crystal, symmetry, functional, energy of formation [eV per atom], experiment
hexagonal Na3Bi, P63/mmc, r²SCAN+rVV10, -0.49, "formation enthalpy -180 kJ/mol, or -0.46 eV/atom (powder, experimental enthalpy quoted from thermochemical tables)"
ThBiPo, P4/nmm, r²SCAN+rVV10, -0.90, -
rhombohedral antimony triiodide, -, r²SCAN+D3, -0.37, "formation enthalpy -23 kcal/mol (BiI3 type, 298 K)"
BaSr₂Cd₃Sb₄, I4̄2d, r²SCAN+rVV10, -0.75, -
YPt₂Sn, P6₃/mmc, r2SCAN, -1.08, -
RhIrP, F4̄3m, r2SCAN, -0.67, -
Ga₃AsTe₂Br₂, P3m1, r²SCAN+rVV10, -0.59, -
K₂SnGeBr₆, R3, r²SCAN+rVV10, -1.20, -
K₂O₂ (potassium peroxide), P6₃/mmc, r²SCAN+rVV10, -1.18, "K2O2 (rhomb, Cmce): formation enthalpy -495 kJ/mol (298 K)"
PrTiN₂, Pmmn, r2SCAN, -1.69, -
LiCl (lithium chloride), Pm3̄n, r2SCAN, -2.02, LiCl (Fm-3m): formation enthalpy -408.6 kJ/mol (298 K)
AsO₂ (arsenic dioxide), Pnma, HSE06, -1.16, As2O4 (phase not stated): formation enthalpy -734.8 kJ/mol (298 K)
Ta₂CuH₃, P4/nmm, r2SCAN, -0.05, -
PdPtGe2Se2, P21, r²SCAN+rVV10, -0.54, -
Rb₂S₅ (rubidium pentasulfide), C2, r²SCAN+rVV10, -0.69, -
SrTiTeO₆, P312, r2SCAN, -2.46, -
SrMgGe₂O₆, C2/c, r2SCAN, -2.46, -
Hf₂Ni₂AlSb, P4̄m2, r2SCAN, -0.65, -
Cs₂Y₂W₃O₁₃, C2/c, r2SCAN, -2.71, -
BiNb6S8, P-3, r²SCAN+rVV10, -1.16, -
Mg2AuSn2, P-4m2, PBEsol, -0.21, -
CaLaO2I, Cmcm, HSE06, -2.94, -
KNbO₂F, P4/mmm, r²SCAN+rVV10, -2.81, -
Fe₇GaN₈, F4̄3m, r2SCAN, -0.18, -